[LDA] Al4GaIn2P7 [Imm2], +1% (001) biaxial strain: harmonic average of the effective mass of holes over crystal directions = 0.361 m0
[r2SCAN] ZnCd4MgTe6 [Cm], -0.5% (001) biaxial strain: conduction-band effective mass = 0.11 m0
[PET-OMat-S (machine-learned potential)] OsZnSr2O6 [P4/mmm]: C44 = 58.17 GPa
[PBE+D3(BJ)] NbW2TiSe8 [P3m1]: density of states N(E) averaged over approximately E_F ± 0.4 eV = 0.346 states/eV per atom
[PBEsol] Sn2CuAu [P-3m1], uniaxially strained by -3% along [1-100]: lattice constant a = 4.159 angstrom, c-axis length = 5.250 angstrom, density = 10.26 g/cm^3, average nearest-neighbour interatomic distance = 2.658 angstrom, shortest Cu–neighbor distance in the first coordination shell = 2.625 angstrom, longest Cu bond length in the first coordination shell = 2.722 angstrom [measured: unstrained Sn2CuAu (P-3m1): a = 4.26, c = 5.269 Å (single crystal, X-ray diffraction)]
[PBE] InAlO3 [Pm-3m]: enthalpy of formation = -1.8 eV atom⁻¹
[LDA] ZrSrN2 [R-3m]: density = 6.136 g/cm^3, average nearest-neighbour interatomic distance = 2.337 angstrom, lattice constant a = 3.328 angstrom, c-axis length = 17.51 angstrom, mean distance d_avg of the 6 nearest atoms from the Zr site = 2.251 angstrom [measured: a = 3.373, c = 17.676 Å (powder X-ray diffraction)]
[PW91] Sn3SiO8 [Cmmm], uniaxially strained by +2% along [001] (remark: doubtful: the gap is so narrow that the bands may be inverted): conduction-band effective mass = 0.15 m0